DFT results

CdSnSb2 (R3m), -3% biaxial strain in the (0001) plane | SevenNet-l3i5 (machine-learned potential) | V/N: 35.4 Å³/atom
full-Heusler MnCo2Si | PBEsol | V/N: 10.8 Å³/atom; vs measured: volume = 11.09 Å³/atom (diffraction)
Ti6AlBSb (P-6) | PBE | V/N: 16.2 Å³/atom
ordered Si0.5Ge0.25Sn0.25 (P-4m2) | LDA | V/N: 23.8 Å³/atom
ordered CsGeCl1.5Br1.5 (P-4m2), at 1 GPa | PET-OMAD-S (machine-learned potential) | V/N: 29.5 Å³/atom
Pt2Ge (P63/mmc) | PBE | V/N: 15.9 Å³/atom
ZrWSe5 (I4mm) | GFN1-xTB (tight binding) | V/N: 39.6 Å³/atom
α-MoB2, -3% biaxial strain in the (0001) plane | PBEsol | V/N: 8.4 Å³/atom; vs measured: unstrained MoB2 (P6/mmm): volume = 8.27 Å³/atom (diffraction)
ordered In0.5Ga0.25Al0.25P (P3m1), P3m1 order with 10% unlike pairs | PBE | V/N: 23.6 Å³/atom
CsVBr3 (P63/mmc), +3% biaxial strain in the (10-10) plane | SevenNet-l3i5 (machine-learned potential) (remark: not the ground state) | V/N: 35.7 Å³/atom; vs measured: unstrained CsVBr3 (P63/mmc): volume = 31.36 Å³/atom (diffraction)
SnSi5C6 (R3), -1.5% uniaxial strain along [1-100] | PBE | V/N: 11.3 Å³/atom
AuInSe2 (I4/mcm) | PW91 | V/N: 24.0 Å³/atom
ordered In0.4Ga0.2Al0.4N (R3m) | PET-MAD-S 1.6 (machine-learned potential) | V/N: 12.6 Å³/atom
Sn2Si3CGe4 (R3m) | PET-MAD-S 1.6 (machine-learned potential) | V/N: 21.8 Å³/atom
cubic perovskite RbGeBr3 | LDA | V/N: 31.0 Å³/atom; vs measured: RbGeBr3 (Pna21): volume = 34.80 Å³/atom (diffraction)
FePdNi (Imm2) | PBEsol | V/N: 12.2 Å³/atom